First-principles data

As measured, TiAg (P4/nmm) has a = 2.903 Å. TiAg (No. 129) was studied in PBEsol, where its ρ_calc equals 7.890 g/cm^3, its average nearest-neighbour interatomic distance equals 2.750 Å, its a equals 3.227 Å, its unit cell dimension c equals 6.294 Å and its mean distance d_avg of the 9 nearest atoms from the Ag site equals 2.815 Å.
Within r2SCAN, Sc4GeO8 (No. 12) is found to have a calculated Eg of 3.92 eV.